Calculated properties

[r2SCAN0] SrPrIO6 (#163): formation energy = -2.0 eV per atom
[r2SCAN+rVV10] Ga7GeAs3S4 (Pm): net magnetic moment = 0.0 μB per atom
[r2SCAN+rVV10] W2AlB2 (#127): bulk modulus = 308 GPa
[r2SCAN+rVV10] CsBaP (#60): volume = 38 Å³ per atom
[r²SCAN] LaIr3B2 (11-21) surface (#191): surface energy = 1.7 J/m²
[r2SCAN+rVV10] AgScSe2 (#160): bulk modulus = 66 GPa
[strained cells' stresses (r2SCAN)] CuGaSeS (#24): longitudinal modulus, as AMSET was given it = 124 GPa
[r²SCAN] Li3Mn4As4 (001) surface (#111): work function = 4.0 eV
[r²SCAN] BaNiO3 (#185), temperature: 300: lattice thermal conductivity in its best direction at 300 K by the Boltzmann equation in r2SCAN = 36.70 W/(m K), mean lattice thermal conductivity with one isotope of each element at 300 K by the Boltzmann equation in r2SCAN = 15.46 W/(m K), share of the heat-carrying phonons' scattering that is by four-phonon collisions at 300 K by the Boltzmann equation in r2SCAN = 11.7 %, free path beyond which half of the heat is carried at 300 K by the Boltzmann equation in r2SCAN = 19.0 nm, lattice thermal conductivity along a at 300 K by the Boltzmann equation in r2SCAN = 2.62 W/(m K), lattice thermal conductivity along b at 300 K by the Boltzmann equation in r2SCAN = 2.62 W/(m K)
[r²SCAN] MgCr2O4 (#227): volume = 10 Å³ per atom [expt.: volume = 10.32 Å³/atom (293 K, diffraction)]
[DFT-LDA] YTiGe (#139): density = 5.90 g/cm³, energy above competing phases = 33 meV/atom, states at Fermi level = 1.76 per eV per atom
[r2SCAN+D4] TiNbTe3 (#8), spin-restricted: formation energy = -0.6 eV per atom
[r²SCAN] CaZnSb2 (#139): calculated band gap = 0.0 eV
[r²SCAN] Be3TeSe2 (#9): electronic permittivity by r2SCAN = 6.09
[r²SCAN] Mg3BeS4 (I-42m): formation energy = -1.5 eV per atom
[Meep, on r2SCAN with the gap of HSE06] HfGeI6 (#146): wire-grid extinction ratio at 193 nm = 23.1 dB, wire-grid transmittance at 193 nm = 28 %
[HSE] Cs2PbSi (P-42c): calculated least direct gap = 1.30 eV, calculated band gap with spin-orbit coupling = 1.14 eV, density = 4.52 g/cm³
[GGA-PBEsol] Ca3CdO (Pm-3m): volume = 22 Å³ per atom
[GGA-PBEsol] Lu3PtAu2Sn3 (Imm2): bulk modulus = 100 GPa
[r²SCAN] Hf3CN (C2/m), (131) surface: surface energy = 1.9 J/m²
[r²SCAN] Sc3HfN4 (#65): shear modulus = 181 GPa, Young's modulus = 430 GPa
[r²SCAN] BaAg8 (#127): net magnetic moment = 0.0 μB per atom
[r²SCAN] MgZr3CN3 (#221): least plasma energy over polarisations = 4.57 eV, ratio of the second-greatest to the greatest of the three principal plasma energies = 1, share of sunlight that a flat surface absorbs = 60 %, transmittance of daylight through a film 200 nm thick = 4 %, plasmonic quality −ε1/ε2 at 555 nm = 0.00, reflectance at 555 nm = 18 %
[r2SCAN+U] Ba2CuO3 (#63): density = 6.27 g/cm³, energy above competing phases = 22 meV/atom
[r2SCAN+rVV10] Ga2As2HBr (#160): shear modulus = 23 GPa, Young's modulus = 58 GPa
[GGA-PBEsol] CaSmBi2 (#166): volume = 32 Å³ per atom
[rev-vdW-DF2] AgSbTe4 (#63): density = 6.95 g/cm³, energy above competing phases = 70 meV/atom, states at Fermi level = 0.58 per eV per atom
[r²SCAN] L12 Fe3Ga: volume = 12 Å³ per atom [expt.: volume = 12.67 Å³/atom (diffraction)]
[r²SCAN] rock-salt MgPo: formation energy = -0.7 eV per atom
[r²SCAN] Ag2Zn2ThSiO4(AsO4)2 (#15): calculated band gap = 2.0 eV
[r²SCAN] KLu2CuO4 (#164): calculated band gap = 2.9 eV
[r²SCAN] Mn2Fe3Ga3 (#65): formation energy = -0.1 eV per atom